DFT results

DFT (LDA) predicts that ditantalum nitride (I4_1/amd) has an average volume per atom of 13 A^3/atom.
DFT-PBEsol predicts that Al4Cu3LiO8 (C2) (-1.5% biaxial strain in the (010) plane) has a longest Cu bond length in the first coordination shell of 1.916 Å and a strain component in the direction normal to (010) of 1.787 %.
PET-OMAD-S (machine-learned potential) predicts that Cu2Li2SeTe (P4mm) has an average volume per atom of 17 A^3/atom.
DFT-r2SCAN predicts that AgGaSeTe (Cm) (-2.4% uniaxial strain along [001]) has a cell parameter a of 11.84 Å, a cell parameter along the b axis of 3.986 Å, a lattice parameter c of 4.109 Å, a ρ of 6.879 g/cm^3, an avg. NN distance rNN of 2.635 Å and a shortest Te–neighbor distance in the first coordination shell of 2.782 Å.
DFT-PBE predicts that Hg2SSe (P3m1) has a compression modulus of 45 GPa.
WC predicts that Heusler Rh2CuSn (Fm-3m) (+2.4% biaxial strain in the (001) plane) has a DOS within ~0.2 eV of EF of 0.393 states/eV per atom and a mean carrier speed at the Fermi energy of 5.172 10⁵ m/s.
GW (G0W0 from PBE) predicts that GeSiO4 (Cmmm) (+1.5% biaxial strain in the (001) plane) has a calculated minimum direct band gap of 5.311 eV.
PET-OMat-S (machine-learned potential) gives Co3InSnS2 (R-3m) an average volume per atom of 16 A^3/atom.
rigid-ion Morse (force field) predicts that Ba2O6SnTi (Amm2) (+1% uniaxial strain along [001]) (remark: doubtful) has a strain energy per atom of 0.971 meV/atom and a uniaxial stress (+ tensile, − compressive) of 2.292 GPa.
DFT-r2SCAN predicts that AuAgSn (R3m) has an average volume per atom of 21 A^3/atom.
DFT-HSE06 gives Cd2HgS2Se (P3m1) (-0.8% biaxial strain in the (0001) plane) a calculated minimum direct band gap of 0.853 eV.
RPBE gives In4AlP5 (R3m) (+2% uniaxial strain along [0001]) a calculated minimum direct band gap of 0.951 eV. As measured, Al0.2In0.8P (P63mc) has a band gap of 1.8 eV (nanostructure, 300 K, broad cathodoluminescence peak assigned to the shell).